ordered PbSe$_{0.375}$Te$_{0.25}$S$_{0.375}$ in P2/m was studied in r2SCAN meta-GGA, where its atomic volume equals 29.9 Å3/atom.
Within SevenNet-l3i5 (machine-learned potential), ErCuGe in P63mc is found to have an atomic volume of 18.5 Å3/atom.
ordered Zr$_{0.5}$Ti$_{0.5}$PtSi in R3m was studied in r2SCAN meta-GGA, where its atomic volume equals 17.9 Å3/atom.
Within PET-MAD-S 1.6 (machine-learned potential), Hf3Cu4Ge2 in P-62m is found to have an atomic volume of 15.3 Å3/atom.
Within DFT (PBEsol), Y2O3 in C2/m is found to have an atomic volume of 13.3 Å3/atom. Measurements on Y2O3 (Ia-3) find a volume of 15.07 Å³/atom (298 K, diffraction).
IrVTi$_2$ in Fm$\bar{3}$m was studied in MACE-MPA-0 (machine-learned potential), where its atomic volume equals 14.6 Å3/atom.
Ga$_3$La in C2/m was studied in PET-OMat-S (machine-learned potential), where its atomic volume equals 22.0 Å3/atom.
Ga$_6$N$_5$P in R3 was studied in DFT (PBEsol), where its atomic volume equals 12.6 Å3/atom.
Bi$_2$GaIn$_8$ in Immm was studied in r2SCAN+SOC, where its atomic volume equals 27.8 Å3/atom.
RbO2Cl in Cmcm was studied in r2SCAN meta-GGA, where its atomic volume equals 19.9 Å3/atom.
Within SevenNet-0 (machine-learned potential), In$_4$Cu$_3$Mn in I4/mmm is found to have an atomic volume of 17.5 Å3/atom.
Within HISS, In$_2$Ni$_2$Ca in P$\bar{1}$ (remark: doubtful: it relaxed to a cell whose proportions differ from the given one's by over 8%) is found to have an atomic volume of 20.0 Å3/atom.
GaAcF$_6$ in R$\bar{3}$m was studied in r2SCAN meta-GGA, where its atomic volume equals 12.8 Å3/atom.
Zn$_2$Au$_2$ScSr in C2/m was studied in DFT (PBEsol), where its atomic volume equals 20.9 Å3/atom.
RbNiBr3 in P63/mmc was studied in HSE06 hybrid DFT (remark: not the ground state), where its atomic volume equals 30.4 Å3/atom. Experimentally, RbNiBr3 (P63/mmc) has a volume of 28.40 Å³/atom (diffraction).
Within r2SCAN meta-GGA, Ni$_3$Pd$_3$FeMn in P4mm is found to have an atomic volume of 12.9 Å3/atom.